Calculated properties

When the neutral Te vacancy (VTe) in hexagonal GeMgSr<sub>2</sub>Te in P6<sub>3</sub>/mmc is calculated with r2SCAN+rVV10, the vacancy-induced Δμ<sub>tot</sub> is 0.00 μ_B.
When tetragonal GaGe<sub>2</sub>Li<sub>8</sub>S<sub>16</sub>VZn<sub>4</sub> in P-42m is calculated with r2SCAN+rVV10, the E<sub>f</sub> is -1.08 eV/atom.
We ran the study of doping limits (r2SCAN, against HSE06's band edges) on hexagonal CuInMo<sub>3</sub>O<sub>8</sub> in P6<sub>3</sub>mc and found that its n-type doping limit below the CBM is 0.66 eV.
We ran r2SCAN+rVV10 on cubic AsPdSb in P2<sub>1</sub>3 and found that its E<sub>f</sub> is -0.35 eV/atom.
When Mg24Zn7GeO32 in Pm-3m is calculated with r2SCAN, the E<sub>f</sub> is -2.57 eV/atom.
When orthorhombic MoO<sub>6</sub>TiZn in Pbcn is calculated with HSE06, the computed smallest direct band-gap energy E<sub>g</sub>,dir is 3.82 eV, the computed electronic band gap E<sub>g</sub> with SOC included is 3.74 eV, the mass density is 5.27 g/cm^3 and the E<sub>hull</sub> (compound itself excluded from the hull) is 68 meV atom⁻¹.
We ran r2SCAN on tetragonal Bi<sub>16</sub>HY<sub>16</sub> in P-4m2 (spin-restricted) and found that its E<sub>f</sub> is -1.06 eV/atom.
We ran HSE06 on Cu2ThTi2O7 in Cmcm and found that its E<sub>f</sub> is -2.63 eV/atom.
When tetragonal AsN<sub>3</sub>Th<sub>3</sub> in P4<sub>2</sub>/mnm is calculated with r2SCANh, the average volume per atom is 20.7 Å^3/atom.
We ran r2SCAN on hexagonal CaSe in P6<sub>3</sub>/mmc and found that its average volume per atom is 26.3 Å^3/atom.
When orthorhombic CuO<sub>4</sub>V (001) in Imma is calculated with r2SCAN+U+rVV10, the surface energy is 0.33 J/m².
When the (10-14) surface of calcite-type AlBO3 in R-3c (slab: large) is calculated with the study of adsorption in HSE06 (starting from r2SCAN's structures), the E<sub>ads</sub> of OH (HSE06) is 2.21 eV.
Experimentally, La2O3 (P-3m1) has a band gap of 5.4 eV (single crystal, optical absorption edge). We ran HSE06 on A-La<sub>2</sub>O<sub>3</sub> and found that its computed E<sub>gap</sub> is 5.29 eV.
Measurements on BiFeO3 (rhombohedral perovskite) find a saturation magnetisation of 0.00616 T (weak ferromagnetism of antiferromagnet, polycrystalline film on glass). Measurements on BiFeO3 (R3c) find an ordered moment of 3.9 μB (for Fe, give or take 0.2, including the spin that spreads onto neighbouring oxygen, at 5 K, by inelastic neutron scattering, on a single crystal). When rhombohedral BiFeO<sub>3</sub> in R-3 is calculated with r2SCAN+U+rVV10, the maximum local magnetic moment is 4.01 μ_B, the saturation magnetic polarisation J<sub>s</sub> is 0.00 T and the energetic preference for ferromagnetism over the lowest-lying alternative ordering is -11 meV per magnetic atom.
When La3AlBr3 in I4132 is calculated with r2SCAN+rVV10, the modulus of rigidity (G) is 17 GPa and the E-modulus is 42 GPa.
When monoclinic Ge<sub>3</sub>O<sub>9</sub>Rh<sub>2</sub> in C2/c is calculated with r2SCAN, the modulus of rigidity (G) is 124 GPa and the E-modulus is 315 GPa.